Simulation summary

CdZnBe₂Te₄ [No. 7], carriers: holes / HSE06 with spin-orbit coupling where it matters, at 300 K / HSE06 hole DOS mass: 0.43 m_e
Sr2PdPtO6 [P21/m] / r²SCAN+rVV10 / magnetic moment per atom: 0.00 Bohr magnetons per atom
AgCu₂TaSe₄ [No. 111] / r2SCAN / density: 6.08 g cm⁻³ / energy above the lowest-energy combination of other phases: -7 meV/atom / cohesive energy E_c: 4.16 eV atom⁻¹
BiScSn6O16 [C2/m] / HSE06 / calculated band gap: 1.62 eV
Gd₃YO₆ [No. 148] / r2SCAN / magnetic moment per atom: 0.00 Bohr magnetons per atom
Lu₂ZnSe₄ [No. 164] / r²SCAN+rVV10 / density: 6.82 g cm⁻³ / energy above the lowest-energy combination of other phases: 39 meV/atom / cohesive energy E_c: 4.79 eV atom⁻¹
Sc₃SiSe₂ [No. 15], (131) slab / r²SCAN+rVV10 / work function φ: 3.54 eV
Ba₂As₇I [No. 198] / r2SCAN / formation enthalpy: -0.82 eV atom⁻¹
PaOI3 [C2/m], (20-1) surface / r²SCAN+rVV10 / surface energy per unit area: 0.11 J/m^2
τ1-Fe₃Al₃Si₂, (10-1) slab / r2SCAN (remark: on (10−1), with the saddle 0.37 eV below the gas) / r²SCAN barrier height E_b for dissociative chemisorption of gaseous NH₃: 0.00 eV
Ti₈SnGe₇Sb₄Te₄ [No. 35] / r2SCAN / atomic volume: 19.5 Å3/atom
Co₂Ir₃ [No. 194], (10-10) slab, slab: large / r2SCAN / r2SCAN-calculated fluorine adsorption energy ΔE_F: -0.31 eV
ZnSi₂N₂ [No. 61] / r²SCANh / calculated minimum direct band gap: 1.30 eV / density: 3.20 g cm⁻³ / energy above the lowest-energy combination of other phases: 339 meV/atom
ZnReSiO₂N₂ [No. 8], (001) slab / PBEsol (remark: may be polar) / surface energy per unit area: 1.51 J/m^2
Li6Si2O7 [R-3] / r2SCAN / calculated minimum direct band gap: 5.48 eV
B33 ZrAl / r2SCAN / formation enthalpy: -0.52 eV atom⁻¹ [lab value: formation enthalpy -106 kJ/mol (Knudsen effusion)]
TlHf₉TaO₂₁ [No. 2] / r2SCAN / equilibrium crystal shape (ECS) elongation: 1.08 / flatness of the Wulff polyhedron: 6.04 / Wulff area fraction of the main facet family: 76 % / average surface energy of the equilibrium crystal shape: 0.47 J/m^2 / formation energy ΔE_f for a 5 nm crystallite: -3.472 eV atom⁻¹ / equilibrium morphology sphericity: 0.55
V₇SiO₂₀ [No. 2] / r²SCAN+U / density: 3.05 g cm⁻³ / energy above the lowest-energy combination of other phases: 83 meV/atom
LiLa2SbO6 [P21/c] / derived from HSE06, and from the study of self-trapping (r²SCAN, with the carrier's self-interaction removed) / calculated E_g − STH level depth: 4.05 eV
LaInS3 [Pnma] / r2SCAN / bulk modulus B: 72 GPa
ilmenite-type ZnSiO₃ / HSE06 / calculated band gap: 5.94 eV
YHf₅Zr₁₀O₂₉Cl [No. 1] / SCAN / density: 7.04 g cm⁻³
B₂O₃ [No. 190] / r²SCANh / atomic volume: 22.6 Å3/atom [lab value: B2O3 (P3121): volume 9.05 Å³/atom (diffraction)]
LiSc₂Ti₂N₅ [No. 76], ion: Cu, by: interstitial, directions: 1 / HSE06 (on a learned potential's structures, which DFT didn't relax again where its forces were small, with any size correction from that potential's own relaxations, and in HSE06's lattice) / copper interstitial migration energy along the most favorable pathway (HSE06): 3.10 eV
BaNb₂O₆ [No. 20], (130) slab / r2SCAN / surface energy per unit area: 1.00 J/m^2
CuAg₃Au₃Ga₂ [No. 189] / r2SCAN / density: 12.60 g cm⁻³ / cohesive energy E_c: 3.24 eV atom⁻¹ / D(E_F): 0.234 per eV per atom
Na₂Ba₄O₅ [No. 2], (211) slab / band alignment in G0W0 (on r²SCAN's bands) / IP (G0W0, most stable surface): 4.41 eV / E_vac − E_CBM (G_0W_0): -0.35 eV
Sr₁₆UTa₆TcO₂₄N₈ [No. 1] / HSE06 / calculated band gap: 1.70 eV
Ga₂₀Nb₄PO₃₉N [No. 1] / r2SCAN / magnetic moment per atom: 0.00 Bohr magnetons per atom
InGa₁₄SbO₂₄ [No. 1] / r²SCANh / calculated band gap in the presence of spin-orbit coupling: 2.21 eV / density: 6.02 g cm⁻³ / energy above the lowest-energy combination of other phases: 52 meV/atom
Mg₅RhPd₅Bi [No. 47] / r2SCAN / density: 8.13 g cm⁻³ / cohesive energy E_c: 3.65 eV atom⁻¹ / D(E_F): 0.341 per eV per atom
Ti₈Nb₃SbO₂₆ [No. 10] / HSE06 / calculated band gap: 3.66 eV